{"formula": "B2 AgGd", "xc": "DFT-LDA", "average Fermi velocity [10⁵ m/s]": 3.517, "highest spin moment of any atom [Bohr magnetons]": 6.782}
{"formula": "Fe4N", "sg": "Pm-3m", "case": "+1% uniaxial strain along [001], other dimensions held", "observed": "unstrained Fe4N (γ' perovskite-type, Pm-3m): saturation moment per atom 1.74 μB (powder, 80 K, saturation magnetization)", "xc": "revPBE", "net spin moment [μB per atom]": 1.83}
{"formula": "Na2CoSiO4", "sg": "C2/m, no. 12", "xc": "PET-OMat-S (machine-learned potential)", "VRH shear modulus G [GPa]": 82.12, "VRH Young's modulus [GPa]": 200.8, "isotropic Poisson ratio (VRH)": 0.223, "longitudinal sound velocity v_l (polycrystalline) [km/s]": 7.466, "aggregate shear-wave velocity V_S [km/s]": 4.459, "Debye temperature derived from elastic moduli [K]": 684.2}
{"formula": "KSnS2", "sg": "R-3m", "case": "+3% uniaxial strain along [0001]", "xc": "DFT (PBEsol)", "average Poisson strain [%]": -0.947}
{"formula": "Ru2AlO4", "sg": "Fd-3m", "xc": "r2SCAN meta-GGA", "remark": "doubtful: it includes the strain energy of another functional's geometry", "ΔE_f [eV atom⁻¹]": -1.55}
{"formula": "CsTlTiF6", "sg": "P3m1, no. 156", "xc": "PET-MAD-S 1.6 (machine-learned potential)", "volume per atom [Å³ per atom]": 17.2}
{"formula": "Au3Cd", "sg": "Pm-3m, no. 221", "xc": "DFT (PBE)", "lowest optical phonon frequency at Γ (imaginary shown as negative) [1/cm]": 64.62}
{"formula": "CoNi3Si8", "sg": "Pmmm", "case": "+1% biaxial strain in the (001) plane", "xc": "DFT (PBE)", "longest center-to-vertex distance in the Si coordination polyhedron [Å]": 2.366, "strain along the (001) plane normal [%]": -0.747}
{"formula": "TaVSe5", "sg": "Pm, no. 6", "xc": "PET-MAD-S 1.6 (machine-learned potential)", "volume per atom [Å³ per atom]": 28.1}
{"formula": "BiSbSe2Te", "sg": "R3m, no. 160", "xc": "DFT-LDA", "volume per atom [Å³ per atom]": 27.8}
{"formula": "In6S2Se3Te4", "sg": "Cm, no. 8", "xc": "DFT-LDA", "remark": "doubtful: the gap is so narrow that the bands may be crossed or inverted", "computed E_g (direct) [eV]": 0.157}
{"formula": "Al2TeSe", "case": "sheet", "xc": "r2SCAN meta-GGA", "hole conductivity effective mass (directional harmonic mean) [m₀]": 0.253, "average in-plane Young's modulus of the sheet [N/m]": 68.15}
{"formula": "Sr2TiSnO6", "sg": "I4/m, no. 87", "case": "uniaxial [001] strain of -0.75%", "xc": "DFT (PBEsol)", "m_e* [m₀]": 0.64}
{"formula": "TaWMoS6", "sg": "P3m1, no. 156", "case": "under biaxial strain of +1.5% in the (0001) plane, other dimensions fixed", "xc": "DFT-LDA", "density of states N(E) averaged over approximately E_F ± 0.2 eV [states/eV per atom]": 0.275}
{"formula": "LiPt6Pd", "sg": "P4/mmm, no. 123", "xc": "PET-OMat-S (machine-learned potential)", "incompressibility [GPa]": 202}
{"formula": "TaNbN2", "sg": "Cm", "case": "-2% biaxial strain in the (010) plane", "xc": "r2SCAN meta-GGA", "longest center-to-vertex distance in the Nb coordination polyhedron [Å]": 2.177, "strain along the (010) plane normal [%]": 2.447}
{"formula": "ScCdInO4", "sg": "Imma", "case": "-1.5% uniaxial strain along [100]", "xc": "DFT (PBE)", "m_e* [m₀]": 0.26}
{"formula": "BaMgBiCl", "sg": "P4/nmm, no. 129", "xc": "DFT-LDA", "computed electronic band gap [eV]": 0.00}
{"formula": "In4Ga3Sb7", "sg": "R3m, no. 160", "case": "R3m ordered phase, 29% dissimilar pairs", "xc": "PET-OMAD-S (machine-learned potential)", "lowest optical phonon frequency at Γ (imaginary shown as negative) [1/cm]": 21.79}
{"formula": "CoFe", "sg": "R-3m", "observed": "CoFe (Pm-3m): ordered moment 2.9 μB (for Fe, ordered alloy, neutron diffraction and magnetometer)", "xc": "WC", "density of states N(E) averaged over approximately E_F ± 0.2 eV [states/eV per atom]": 1.102, "average Fermi velocity [10⁵ m/s]": 2.914, "spin polarization P close to the Fermi level [%]": -54.79, "highest spin moment of any atom [Bohr magnetons]": 2.443}
{"formula": "Zr2As2ClBr", "case": "nanosheet", "xc": "PET-MAD-S 1.6 (machine-learned potential)", "ΔE_f [eV atom⁻¹]": -1.25}
{"formula": "V2B3", "sg": "Cmcm, no. 63", "observed": "volume 8.41 Å³/atom (diffraction)", "xc": "PET-OMat-S (machine-learned potential)", "volume per atom [Å³ per atom]": 8.3}
{"formula": "HfZr2Ti3N6", "sg": "Cm, no. 8", "xc": "r2SCAN meta-GGA", "a-axis length [Å]": 16.15, "b [Å]": 3.126, "lattice constant c [Å]": 5.429, "theoretical density [g/cm³]": 7.572, "mean distance to the closest neighbouring atom [Å]": 2.172, "β (conventional cell) [deg]": 109.6}
{"formula": "zinc-blende InP", "sg": "F-43m", "observed": "band gap 1.34 eV (zinc blende, 300 K)", "xc": "DFT (PBE)", "computed electronic band gap [eV]": 0.43}
{"formula": "Cs2PbSnI6", "sg": "Pmc21", "case": "-0.75% biaxial strain in the (001) plane", "xc": "PET-OMAD-S+D3(BJ) (machine-learned potential)", "strain energy per atom [meV atom⁻¹]": 0.313, "mean in-plane stress (negative in compression) [GPa]": -0.171}
{"formula": "In2GeSiO7", "sg": "Cm, no. 8", "case": "(100)-plane biaxial strain: -0.75%", "xc": "HSE06@PBE", "computed electronic band gap [eV]": 4.01}
{"formula": "Ge2Ga2Te5", "sg": "P-3m1, no. 164", "xc": "rVV10", "a-axis length [Å]": 4.198, "lattice constant c [Å]": 16.84, "theoretical density [g/cm³]": 5.961, "mean distance to the closest neighbouring atom [Å]": 2.884, "distance from germanium to the closest atom in its first coordination shell [Å]": 2.945, "longest center-to-vertex distance in the Ge coordination polyhedron [Å]": 3.036}
{"formula": "ordered Sn0.5Ge3.5Hf3", "sg": "C2/m, no. 12", "xc": "DFT (PBEsol)", "Hf-site bond length averaged over the 4 nearest neighbours [Å]": 2.813}
{"formula": "zinc-blende CdSe", "sg": "F-43m, no. 216", "observed": "CdSe (P63mc): volume 28.05 Å³/atom (diffraction)", "xc": "PET-OMAD-S (machine-learned potential)", "volume per atom [Å³ per atom]": 28.1}
{"formula": "Sr2HfTiO6", "sg": "P4/mmm, no. 123", "case": "(100)-plane biaxial strain: -0.5%", "xc": "DFT (PBEsol)", "strain energy per atom [meV atom⁻¹]": 0.818, "mean in-plane stress (negative in compression) [GPa]": -1.820}
{"formula": "WGeSi2O8", "sg": "P3m1", "xc": "r2SCAN meta-GGA", "ΔE_f [eV atom⁻¹]": -2.25}
{"formula": "CaPbO3", "sg": "Pm-3m, no. 221", "xc": "MACE-MPA-0 (machine-learned potential)", "ΔE_f [eV atom⁻¹]": -1.61}